Calculated properties

TaNbWC3 (P3m1) by PET-OMat-S (machine-learned potential) -> bulk elastic modulus 326 GPa
BiSbTe3, sheet, under an in-plane biaxial strain of +0.8% by DFT-PBE -> computed band-gap energy 0.73 eV
brannerite-type CdV2O6 (C2/m), +3% biaxial strain in the (010) plane by DFT-PBEsol -> computed band-gap energy 2.36 eV
K2GeWF12 (Cmmm) by DFT (LDA) -> average volume per atom 14.7 A^3/atom
chalcopyrite CdGeP2 (I-42d), -0.75% uniaxial strain along [100] by DFT-r2SCAN -> average volume per atom 22.4 A^3/atom; vs lab value: unstrained CdGeP2 (I-42d): volume = 22.15 Å³/atom (diffraction)
TaZr (No. 221) by EAM (force field) -> G_Hill 54.01 GPa, isotropic Young's modulus in the Voigt–Reuss–Hill (VRH) scheme 144.5 GPa, ΔE relative to P-3m1 -104.1 meV/atom, Poisson's ratio (Hill) 0.338
Hf2PbSrO6 (No. 123) by B3LYP -> computed smallest direct gap 4.899 eV
ordered Hg0.5Zn0.5Se (No. 160) by MACE-MPA-0+D3(BJ) (machine-learned potential) -> elastic stiffness constant C44 12.96 GPa, Poisson's ratio (Hill) 0.369, v_L (polycrystal) 3.297 km/s, isotropic aggregate V_S 1.504 km/s, Θ_D (elastic) 170.3 K
cubic AlP, uniaxial [110] strain of +0.8% by DFT-PBEsol -> average volume per atom 20.5 A^3/atom
ordered Sn0.25Si0.75C (No. 215) by PET-MAD-S 1.6 (machine-learned potential) -> empirically estimated Vickers hardness 23.66 GPa, v_L (polycrystal) 9.462 km/s, isotropic aggregate V_S 5.922 km/s, Θ_D (elastic) 856.3 K
Fe4Ho2Si5 (No. 72) by DFT-PBE -> formation energy -0.42 eV/atom
HfZr3O8 (Amm2) by PBE0@PBE -> computed smallest direct gap 6.979 eV
perovskite ZnKF3 (No. 221), uniaxial [001] strain of +2% by DFT-PBE -> average electron effective mass 0.45 m₀
SnHfGe2O8 (No. 35), (010) biaxial strain, ε = -1.2% by DFT-PBEsol -> computed band-gap energy 2.05 eV
GaN (No. 194) by PBE0@PBE -> computed band-gap energy 3.22 eV; vs lab value: GaN (P63mc): band gap = 3.39 eV (300 K)
ordered Zr0.75Ti0.25S2, sheet, keeping the HfZr3S8 lattice by DFT-r2SCAN -> electron affinity χ 5.56 eV
ordered In0.5Ga0.5N (No. 186) by rSCAN -> computed smallest direct gap 0.619 eV; vs lab value: In0.5Ga0.5N (alloy, wurtzite, P63mc): band gap = 1.75 eV (film, 295 K, optical absorption)
AlGaInP3 (No. 156) by DFT-PBE -> computed smallest direct gap 0.713 eV
HfNiSi (F-43m), +2.25% uniaxial strain along [001], other dimensions held by GW (G0W0@PBEsol) -> computed band-gap energy 1.17 eV
Mg2TiSiO6 (R3) by SevenNet-0+D3(BJ) (machine-learned potential) -> G_Hill 88.51 GPa, isotropic Young's modulus in the Voigt–Reuss–Hill (VRH) scheme 227.3 GPa, elastic stiffness constant C11 333.2 GPa, elastic stiffness constant C12 145.8 GPa, elastic stiffness constant C13 89.44 GPa, elastic stiffness constant C33 281.1 GPa
ordered SrZr0.5Ti0.5O3 (No. 25) by rigid-ion Morse (force field) (remark: doubtful) -> average volume per atom 13.3 A^3/atom
Zr5SiN8 (No. 216) by DFT-PBEsol -> harmonic average of the effective mass of holes over crystal directions 0.725 m₀, G_Hill 88.22 GPa, isotropic Young's modulus in the Voigt–Reuss–Hill (VRH) scheme 233.8 GPa, elastic stiffness constant C11 350.9 GPa, elastic stiffness constant C12 158.9 GPa
BiLiF4 (No. 166) by DFT (LDA) -> computed smallest direct gap 4.200 eV
ordered Mg0.75Zn0.25O (No. 166), uniaxial [11-20] strain of +1% by DFT-r2SCAN -> average volume per atom 9.5 A^3/atom
demicheleite-(Cl) (BiSCl) by PW91 -> computed band-gap energy 1.78 eV; vs lab value: band gap = 1.89 eV (SbSI type)
CuPt-type In0.5Ga0.5P, (0001) biaxial strain, ε = +1.5% by MACE-MPA-0 (machine-learned potential) -> average volume per atom 24.4 A^3/atom
Ir by DFT (LDA) -> elastic stiffness constant C44 297.6 GPa, Poisson's ratio (Hill) 0.247, v_L (polycrystal) 5.558 km/s, isotropic aggregate V_S 3.219 km/s, Θ_D (elastic) 442.8 K; vs lab value: C44 = 256 GPa (fcc, 298 K), Poisson's ratio = 0.262 (fcc, 298 K, annealed), longitudinal speed of sound = 5380 m/s (fcc, 293 K), transverse speed of sound = 3.145 km/s (298 K, quasi-isotropic), Debye temperature = 429.62 K (cubic, 0 K, from elastic constants)
CdSiMoO6 (No. 149), uniaxial [1-100] strain of +3.6% by GW (G0W0@PBE) -> computed smallest direct gap 3.455 eV
Co6MgP4 (No. 187) by DFT-PBEsol -> density of states N(E) averaged over approximately E_F ± 0.4 eV 0.572 states/eV per atom
ordered Hg0.5Zn0.5S0.5Te0.5 (No. 115) by Stillinger-Weber (force field) -> average volume per atom 26.4 A^3/atom
cubic SnK2Cl6 (No. 225) by GLLB-SC -> computed band-gap energy 4.69 eV
Hf3VCN3 (I4mm) by MACE-MPA-0 (machine-learned potential) -> minimum optical phonon frequency ω_min at the Γ point (imaginary modes negative) 128.0 cm^-1